DFT results

## Na2BiSbO6 [R3]
MACE-MPA-0 (machine-learned potential) results
remark: without LO-TO splitting
highest-frequency Γ mode without LO–TO splitting: 654 1/cm

## TaS4 [P4/mcc]
PET-OMAD-S (machine-learned potential) results
remark: without LO-TO splitting
highest-frequency Γ mode without LO–TO splitting: 385 1/cm

## InN [#216]
PET-OMAD-S+D3(BJ) (machine-learned potential) results
remark: without LO-TO splitting
highest-frequency Γ mode without LO–TO splitting: 469 1/cm
experimental value: InN (F-43m): highest zone-centre phonon 457 cm⁻¹ (film, Raman scattering)

## ZrHfMo₂Si₄ [#25]
PET-OMat-S (machine-learned potential) results
remark: without LO-TO splitting
highest-frequency Γ mode without LO–TO splitting: 379 1/cm

## Pd3Al [Pm-3m], on the lattice of Ni3Al
GGA-PBEsol results
remark: without LO-TO splitting
highest-frequency Γ mode without LO–TO splitting: 429 1/cm

## 4H-Cu
MACE-MPA-0 (machine-learned potential) results
remark: without LO-TO splitting
highest-frequency Γ mode without LO–TO splitting: 237 1/cm

## CrSi₂ [#181]
GGA-PBE results
remark: without LO-TO splitting
highest-frequency Γ mode without LO–TO splitting: 466 1/cm
experimental value: highest zone-centre phonon 456 cm⁻¹ (the highest Raman-active mode, at 295 K, by Raman spectroscopy, on a single crystal)

## Sn₃SeTe₂ [#164], (0001)-plane biaxial strain: -1.5%
GGA-PBEsol results
remark: without LO-TO splitting
highest-frequency Γ mode without LO–TO splitting: 146 1/cm

## GeSi2 [P3m1], -1% uniaxial strain along [0001]
PET-OMat-S (machine-learned potential) results
remark: without LO-TO splitting
highest-frequency Γ mode without LO–TO splitting: 479 1/cm

## A15 V₃As
r²SCAN results
remark: without LO-TO splitting
highest-frequency Γ mode without LO–TO splitting: 324 1/cm

## NiAs-type MgSe
GGA-PBEsol results
remark: without LO-TO splitting
highest-frequency Γ mode without LO–TO splitting: 370 1/cm

## A15 V₃Ge
PET-OMAD-S (machine-learned potential) results
remark: without LO-TO splitting
highest-frequency Γ mode without LO–TO splitting: 266 1/cm